First-principles data

* AgScSe₂ in P2₁2₁2₁: Boltzmann equation in r2SCAN coherence fraction κC/(κP + κC) at 300 K from r2SCAN BTE calculations 40.88 %, κL,max/κL,min at 300 K (r2SCAN, BTE) 1.44, lattice thermal conductivity along the least conductive direction at 300 K (BTE, r2SCAN) 0.63 W m⁻¹ K⁻¹, average phonon linewidth-to-frequency ratio at 300 K from the Boltzmann transport equation with r2SCAN 7.72 %, directionally averaged lattice thermal conductivity κL at 300 K from the r2SCAN phonon BTE 0.80 W m⁻¹ K⁻¹
* (101̄0) Au₆LiMg₈ surface in R3̄: DFT-r2SCAN vacuum work function 3.76 eV
* As₃Y₄ in R3̄m: linear response in r2SCAN dimensionless e-ph coupling constant 0.24
* monoclinic gadolinium orthosilicate: DFT-r2SCAN lowest Γ-point optical vibrational wavenumber 68 cm⁻¹
* Au₂BaS₄Sn in I222: DFT-HSE06 computed minimum vertical gap between the valence and conduction bands 1.85 eV
* (101̄0) Ce₆O₁₂Sc surface in R3̄: DFT-r2SCAN vacuum work function 3.15 eV
* NaO₄ScSn in Pmc2₁: r2SCAN+rVV10 total magnetic moment per atom 0.00 μB per atom
* Bi₃Pt₂Sb in P2₁: r2SCAN, for the best-conducting or the mean polarisation (remark: above a zero of ε1 at 0.32 eV that is too damped to count) lowest plasmon excitation energy (polarization-averaged or polarized along the best-conducting direction) 14.83 eV
* C₄RuSc₃ in Immm: DFT-r2SCAN spin polarization P of the electric current (P < 0 for minority spin) 0.00 %, minimum plasma energy ħω_p over all directions 1.70 eV, intraband plasma frequency maximised over crystal directions 3.62 eV, resistivity–mean free path product 23.6 10⁻¹⁶ Ω m², ρλ along the best axis 15.4 10⁻¹⁶ Ω m², product of bulk resistivity and mean free path along the least favourable axis 67.8 10⁻¹⁶ Ω m²
* FePt2 in I41/amd: DFT-r2SCAN atomic volume 14.4 Å^3/atom
* Y3Ag3Al8 in Immm: DFT-r2SCAN atomic volume 19.3 Å^3/atom
* Cd2Nb2O7 in Fd-3m: DD-RSH-CAM with spin-orbit coupling computed DD-RSH-CAM Eg(min. direct) − Eg(fundamental) 0.39 eV
* chalcopyrite zinc silicon diphosphide in I4̄2d: DFT-HSE06 valence band complexity factor Nv*K* from HSE06 1.1, mh* in the lightest direction (HSE06) 0.42 mₑ, HSE06 hole effective mass along the heaviest direction 0.50 mₑ, min[E_VB1(k) − E_VB2(k)] for the top two valence bands near the VBM (HSE06) 0.07 eV, assured hole complexity factor calculated with the HSE06 hybrid functional 1.1, assured DOS mass md* for holes from HSE06 0.50 mₑ
* O₄SbY in P1̄: DD-RSH-CAM with spin-orbit coupling computed electronic band gap 5.67 eV
* GdV2O4 in I41/amd: DFT-r2SCAN (remark: without scattering by electrons or spins) BTE-calculated LTC along the a axis at 300 K using r2SCAN 7.60 W m⁻¹ K⁻¹, lattice thermal cond. κ_latt ∥ b (T = 300 K, r2SCAN, Boltzmann eq.) 7.60 W m⁻¹ K⁻¹, r2SCAN BTE lattice thermal conductivity along c at 300 K 6.03 W m⁻¹ K⁻¹, mean κ_lat at 300 K with no phonon–isotope scattering (r2SCAN phonon BTE) 7.12 W m⁻¹ K⁻¹, κL along the highest-κ direction at 300 K (r2SCAN, BTE) 7.60 W m⁻¹ K⁻¹
* CdZnTe2 in I-42d: Boltzmann equation in r2SCAN+rVV10 coherence fraction κC/(κP + κC) at 300 K from r2SCAN BTE calculations 2.00 %, maximum-to-minimum directional phonon thermal conductivity ratio at 300 K from vdW-corrected r²SCAN 1.09, minimum over directions of the lattice thermal conductivity (LTC) at 300 K using r²SCAN with a dispersion correction 5.08 W m⁻¹ K⁻¹, mean fractional phonon linewidth ⟨Γ/ω⟩ at T = 300 K from vdW-corrected r²SCAN 1.5 %, directionally averaged lattice thermal conductivity κL at 300 K from the r2SCAN phonon BTE 5.38 W m⁻¹ K⁻¹ [measured: Cd0.5Zn0.5Te (alloy, F-43m): thermal conductivity = 2.473 W/(m K) (295 K, photopyroelectric diffusivity and effusivity)]
* LaSc(BO3)2 in R-3: DFT-HSE06 ΔHf -3.19 eV atom⁻¹
* AmO₆Sr₂Zr in P4/mmm: DFT-HSE06 double refraction at 193 nm calculated from HSE06 hybrid-functional bands 0.090, index of refraction at λ = 193 nm (HSE06) 2.42
* As₂CdSn₂ in I4₁/amd: r2SCAN+rVV10, from the optical spectrum free-carrier plasma energy 1.77 eV
* P₂PdRb₂ in Cmcm: DFT-HSE06 ΔHf -0.61 eV atom⁻¹
* Cu4W5O17 in P-1: r2SCAN, harmonic lowest Γ-point optical phonon frequency (r2SCAN, negative if imaginary) 49 cm⁻¹, highest Γ-point phonon frequency without LO-TO splitting (r2SCAN) 930 cm⁻¹, lowest wavenumber of the cell-doubling phonons calculated with r2SCAN (negative if imaginary) 24 cm⁻¹, softest unstable phonon frequency calculated with the r2SCAN functional (negative, or 0 if there is none) 0 cm⁻¹, phonon cutoff frequency from r2SCAN 936 cm⁻¹, avg. phonon freq. (DFT, r2SCAN) 359 cm⁻¹
* In₂Rh₃Y in P3̄m1: DFT-r2SCAN G 61 GPa, Young modulus 161 GPa
* Al₁₂Mo in Im3̄: DFT-PBEsol G 62 GPa, Young modulus 153 GPa
* Ca₂GePt₂ in C2/c: the Boltzmann equation for a metal (on r2SCAN's electron-phonon coupling, with PBEsol's spin-orbit correction) electronic mean free path ℓ at T = 300 K from r²SCAN, with any spin–orbit coupling correction included 4.6 nm, resistivity due to electron-phonon scattering at 300 K 49.40 micro-ohm cm, line resistivity at 8 nm linewidth and 300 K (square cross-section, r2SCAN with any spin-orbit coupling correction) 44.2 micro-ohm cm, Drude momentum relaxation time of electrons at 300 K in r2SCAN, with any spin-orbit coupling correction included 9.7 fs, maximum-to-minimum directional resistivity ratio from r2SCAN with any spin-orbit coupling correction 5.67, minimum over directions of the phonon-limited resistivity ρ at 300 K (r2SCAN, with SOC correction if any) 22.65 micro-ohm cm